According to HSE, an ultrathin sheet of HfSSe has a calculated widest DOS gap near the Fermi level E_F of 1.404 eV and a calculated HOMO-LUMO energy gap ΔE_HL of 1.404 eV.
At the GFN1-xTB (tight binding) level, substitutional As on the Ge site (As_Ge) (site 6 of 6) in ordered Si0.5Ge0.5 in P1, triclinic (1 in 24) shows a calculated widest DOS gap near the Fermi level E_F of 0.312 eV and a calculated HOMO-LUMO energy gap ΔE_HL of 0.000 eV. In experiments on Si0.5Ge0.5 (alloy, amorphous), the optical gap is 1.45 eV (film, hydrogenated a-Si,Ge:H, about 50 at.% Ge, glow discharge, Tauc plot).
According to HSE06@PBE, substitutional N on the O site (N_O) (site 3 of 3) in ordered Ge0.25Si0.75O2 in Cmmm, orthorhombic (12.5% N) (remark: doubtful) has a calculated widest DOS gap near the Fermi level E_F of 2.791 eV.
According to PBE+D4, ordered AlAs0.5Sb0.5 in P3m1, trigonal has a calculated widest DOS gap near the Fermi level E_F of 0.316 eV and a calculated HOMO-LUMO energy gap ΔE_HL of 0.316 eV.
At the PBE+D3(BJ) level, GeSi7C8 in P3m1 shows a calculated widest DOS gap near the Fermi level E_F of 1.961 eV and a calculated HOMO-LUMO energy gap ΔE_HL of 1.961 eV.
According to DFT-LDA, substitutional Na on the Ag site (Na_Ag) in rock-salt AgCl (1 in 16) has a calculated widest DOS gap near the Fermi level E_F of 0.613 eV and a calculated HOMO-LUMO energy gap ΔE_HL of 0.613 eV. As measured, undoped AgCl (Fm-3m) has a band gap of 3.25 eV (indirect).
At the GGA-PBE level, a neutral Ga self-interstitial (Ga_i) in Ga2AlPAs2 in Pm, monoclinic (24-atom cell) shows a calculated widest DOS gap near the Fermi level E_F of 0.333 eV and a calculated HOMO-LUMO energy gap ΔE_HL of 0.000 eV.
At the GGA-PBEsol level, ordered Cd0.75Hg0.25S0.5Se0.5 in Pmm2, orthorhombic shows a calculated widest DOS gap near the Fermi level E_F of 0.203 eV and a calculated HOMO-LUMO energy gap ΔE_HL of 0.203 eV.
According to PBE0, a neutral Mg vacancy defect (Vac_Mg) in MgSiO3 in R3c, rhombohedral (40-atom cell) has a calculated widest DOS gap near the Fermi level E_F of 6.226 eV, a calculated HOMO-LUMO energy gap ΔE_HL of 0.990 eV, a net spin magnetic moment per cell of 2 μ_B and a highest spin moment of any atom of 0.309 μ_B. In experiments on undoped MgSiO3 (enstatite, Pbca), the band gap is 8.8 eV (300 K, normal-incidence specular reflectance).
According to GGA-PBEsol, a neutral Y self-interstitial (Y_i) in ordered YGa0.5In0.5N2 in R-3m, rhombohedral (32-atom cell) has a calculated widest DOS gap near the Fermi level E_F of 0.538 eV and a calculated HOMO-LUMO energy gap ΔE_HL of 0.000 eV.
According to HSEsol, a neutral S vacancy defect (Vac_S) in a sheet of ordered In0.5Ga0.5S0.5Se0.5 (36-atom cell) has a calculated widest DOS gap near the Fermi level E_F of 1.637 eV and a calculated HOMO-LUMO energy gap ΔE_HL of 1.637 eV.
According to r²SCAN, Y2CdP2Br2 in R3m, rhombohedral has a calculated widest DOS gap near the Fermi level E_F of 0.756 eV and a calculated HOMO-LUMO energy gap ΔE_HL of 0.756 eV.
At the GGA-PBEsol level, a neutral O vacancy defect (Vac_O) (next to 4 Mg and 2 Zn) in ordered Mg0.75Zn0.25O in Cmmm, orthorhombic (under -1% of biaxial strain in the (001) plane ({110} on the underlying cubic axes), 32-atom cell) shows a calculated widest DOS gap near the Fermi level E_F of 2.450 eV and a calculated HOMO-LUMO energy gap ΔE_HL of 2.450 eV.
According to GGA-PBEsol, substitutional Al on the Zn site (Al_Zn) in PbZnO2 in P4/nmm, tetragonal (under +2% of biaxial strain in the (001) plane (on the ordered crystal's own axes), 12.5% Al) has a calculated widest DOS gap near the Fermi level E_F of 0.249 eV and a calculated HOMO-LUMO energy gap ΔE_HL of 0.000 eV.
According to HSE06@PBE, ordered W0.5Mo0.5Te2 in P-6m2, hexagonal has a calculated widest DOS gap near the Fermi level E_F of 1.152 eV and a calculated HOMO-LUMO energy gap ΔE_HL of 1.152 eV.
According to HSE06@PBE, YInO3 in R32, rhombohedral has a calculated widest DOS gap near the Fermi level E_F of 3.998 eV and a calculated HOMO-LUMO energy gap ΔE_HL of 3.998 eV. As measured, YInO3 (P63cm) has a band gap of 3.8 eV (powder, diffuse reflectance edge).
According to GGA-PBEsol, LiInO2 in R-3m, rhombohedral has a calculated widest DOS gap near the Fermi level E_F of 2.329 eV and a calculated HOMO-LUMO energy gap ΔE_HL of 2.329 eV. Experiment gives LiInO2 (I41/amd) an optical gap of 4.0 eV (from a Tauc plot, at an unstated temperature, by diffuse reflectance, on a powder).
According to HSE, Zn2SiO4-II has a calculated widest DOS gap near the Fermi level E_F of 4.494 eV and a calculated HOMO-LUMO energy gap ΔE_HL of 4.494 eV. In experiments on Zn2SiO4 (willemite, R-3), the band gap is 5.4 eV.
At the DFT-LDA level, a neutral Li interstitial in MnZnAl4Te8 in P1 (28-atom cell) shows a calculated widest DOS gap near the Fermi level E_F of 0.439 eV and a calculated HOMO-LUMO energy gap ΔE_HL of 0.000 eV.
According to GGA-PBE, substitutional Bi on the Te site (Bi_Te) (site 4 of 4) in WSeTe in P3m1, trigonal (8.33% Bi) has a calculated widest DOS gap near the Fermi level E_F of 0.466 eV and a calculated HOMO-LUMO energy gap ΔE_HL of 0.000 eV.
According to HSEsol, HfSi2N4 in Pm, monoclinic has a calculated widest DOS gap near the Fermi level E_F of 3.539 eV and a calculated HOMO-LUMO energy gap ΔE_HL of 3.539 eV.
According to GGA-PBE, a neutral Zn vacancy (next to 3 Se and 1 Te) in Zn2SeTe in P3m1 (36-atom cell) has a calculated widest DOS gap near the Fermi level E_F of 0.937 eV and a calculated HOMO-LUMO energy gap ΔE_HL of 0.000 eV. Experiment gives undoped ZnSe0.5Te0.5 (alloy, F-43m) a band gap of 2.12 eV.
According to HSE06@PBE, a neutral Se vacancy defect (Vac_Se) (site 1 of 3) in ordered SnSe1.25S0.75 in Cm, monoclinic (24-atom cell) has a calculated widest DOS gap near the Fermi level E_F of 0.745 eV and a calculated HOMO-LUMO energy gap ΔE_HL of 0.745 eV.
According to HSE06+D3(BJ), willemite-II Si3N4 in I-43d has a calculated widest DOS gap near the Fermi level E_F of 5.488 eV and a calculated HOMO-LUMO energy gap ΔE_HL of 5.488 eV. As measured, Si3N4 (amorphous) has a band gap of 5.0 eV (298 K).